Computed values

According to rev-vdW-DF2, 2H-SnS$_{2}$ has a theoretical band gap E$_{g}$ of 1.15 eV. In the lab, it shows a band gap of 2.28 eV (single crystal, XPS and inverse photoemission).